Calculated properties

| compound | symmetry | system | functional | result | lab value |
|---|---|---|---|---|---|
| Cu₂Ge | Pnma, No. 62 | - | r2SCAN | calculated density 8.481 g/cm^3; average nearest-neighbor distance ⟨d_NN⟩ 2.563 Å; lattice parameter along the a axis 5.191 Å; unit-cell parameter b 3.727 Å; unit-cell edge length c 8.085 Å; minimum Cu–neighbor distance d_min 2.560 Å | - |
| Ag₂SiTe₄Zn | I-4, No. 82 | - | PET-OMat-S+D3(BJ) (machine-learned potential) | c44 20.06 GPa; Poisson's ratio (Voigt–Reuss–Hill average) 0.364; polycrystalline P-wave velocity 3.380 km s⁻¹; transverse sound velocity v_t of the polycrystalline aggregate 1.563 km s⁻¹; θ_D from the mean sound velocity 170.1 K | - |
| F₄Nb₃O₈Ta | Pmm2, No. 25 | - | HSEsol | calculated energy gap 3.40 eV | - |
| Hg₃PbS₃Te | R3m, No. 160 | - | r2SCAN | calculated density 7.111 g/cm^3; average nearest-neighbor distance ⟨d_NN⟩ 2.666 Å; lattice parameter along the a axis 4.269 Å; unit-cell edge length c 45.84 Å; first-shell ⟨d⟩ at the Hg site 2.581 Å | - |
| C₂NZr₃ | Immm, No. 71 | on the lattice of Ti3C2N | r2SCAN | average nearest-neighbor distance ⟨d_NN⟩ 2.147 Å; avg. NN distance at the Zr site (6 neighbors) 2.150 Å | - |
| Ga2AlB2As5 | Cm | -0.5% biaxial strain in the (010) plane | r2SCAN | lattice parameter along the a axis 19.66 Å; unit-cell parameter b 3.748 Å; unit-cell edge length c 5.273 Å; calculated density 4.990 g/cm^3; average nearest-neighbor distance ⟨d_NN⟩ 2.211 Å; distance from boron to the closest atom in its first coordination shell 2.086 Å | - |
| HfCu2Zn | P4/mmm | - | HSE06 | volume 15.1 Å³/atom | - |
| SnZnSSe | R3m | - | PBEsol | effective mass of electrons 0.48 m_e | - |
| AlCo₆Ni | P4/mmm, No. 123 | - | PBEsol | near-Fermi-level density of states (DOS, window half-width ≈ 0.2 eV) 1.378 states/eV per atom; spin polarisation in the vicinity of the Fermi level -68.61 %; max. atomic spin moment m_s 1.610 μ_B; magnetocrystalline anisotropy energy E_MCA (positive favors an easy axis) 0.002 meV atom⁻¹; uniaxial magnetocrystalline anisotropy constant K_u (positive for easy axis) 0.035 MJ/m³; μ_orb of the most magnetic element 0.068 μ_B | - |
| CoPd2 | I4/mmm | - | r²SCAN+SOC | near-Fermi-level density of states (DOS, window half-width ≈ 0.2 eV) 0.731 states/eV per atom; max. atomic spin moment m_s 2.216 μ_B; magnitude of the largest atomic orbital magnetic moment 0.106 μ_B | - |
| trirutile lithium hexafluorotitanate | - | at 3 GPa | PBEsol | lattice parameter along the a axis 4.562 Å; unit-cell edge length c 8.760 Å; calculated density 3.201 g/cm^3; average nearest-neighbor distance ⟨d_NN⟩ 1.890 Å; distance from fluorine to the closest atom in its first coordination shell 1.869 Å; maximum distance from F to its first-shell neighbors 2.027 Å | Li2TiF6 (P42/mnm) at ambient pressure: a = 4.63, c = 8.935 Å (diffraction) |
| CsH₈Pd₂Rb₃ | P-4, No. 81 | at 1 GPa | PBEsol | volume 19.9 Å³/atom | - |